Computed values

Formula, Symmetry, System, measured, Method, Remark, Result
Sr2SiF8, C2/m, -, -, TM, -, formation energy -3.69 eV per atom
Ga6P2AsSb3, P3m1, -, -, mTASK, doubtful: the gap is so narrow that the bands may be crossed or inverted, calculated smallest direct gap 0.023 eV
FeTaO4, I-4m2, -3.6% (001) biaxial strain, -, DFT-PBEsol, -, "highest zone-centre vibration of the computed cell 1008 cm⁻¹; energy relative to the unstrained cell 30.27 meV/atom; mean in-plane stress, positive in tension -10.94 GPa"
NbNi4, I4/m, -, -, DFT-r2SCAN, -, "resistivity times mean free path, ρλ (along c) 12.49 10⁻¹⁶ Ω m²"
Mg2Cu3S4Te, R3m, uniaxial strain ∥ [0001]: +3%, -, DFT-PBEsol, -, "density of states within about 0.2 eV of the Fermi level 0.599 states/eV per atom; energy relative to the unstrained cell 4.706 meV/atom; uniaxial stress, positive in tension 2.579 GPa"
CaNb2O6, C2/m, +1% (001) biaxial strain, -, BEEF-vdW, -, calculated smallest direct gap 3.740 eV
MgHfPtZn, F-43m, -1.5% (001) biaxial strain, -, DFT-HSE06, -, lowest optical phonon at the zone centre (negative if imaginary) 95.34 cm⁻¹
α-TiAu, -, -, -, DFT-r2SCAN, -, "resistivity times mean free path, ρλ (in the basal plane) 11.25 10⁻¹⁶ Ω m²; resistivity times mean free path, ρλ (along c) 27.22 10⁻¹⁶ Ω m²"
Mn3PtAs, P-4m2, -, -, DFT-PBEsol, doubtful, largest spin moment on one atom 3.281 μB
Nb2WMo4, R3m, -, -, MS2, -, density of states within about 0.2 eV of the Fermi level 0.470 states/eV per atom
SrCaRu2Ge2, P4mm, -, -, optB88-vdW, -, density of states within about 0.4 eV of the Fermi level 0.446 states/eV per atom
1T-PdSe2, P-3m1, -, PdSe2 (Pbca): volume = 21.20 Å³/atom (diffraction), r2SCAN+D3(BJ), -, volume 19.7 Å³ per atom